First-principles data

Formula & Symmetry & Method & Remark & Result & observed \\
\hline
trigonal CHfPbSe & P3m1 & rev-vdW-DF2 & - & E$_{form}$ 0.01 eV/atom & - \\
tausonite (O$_{3}$SrTi) & - & GGA-PBE & - & volume per atom 12.2 Å3/atom & volume = 11.91 Å³/atom (diffraction) \\
monoclinic GeLa$_{2}$O$_{7}$Si & Cm & SevenNet-l3i5 (machine-learned potential) & without LO-TO splitting & top zone-centre optical mode 932 cm⁻¹ & - \\
rhombohedral Ge$_{2}$HfN$_{4}$ & R3m & GGA-PBEsol & - & crystallographic density D$_{x}$ 8.069 g/cm3; mean nearest-neighbour distance 1.975 angstrom; a-axis length 6.007 angstrom; lattice parameter c 15.00 angstrom; average Hf-site bond length (first coordination sphere) 2.091 angstrom & - \\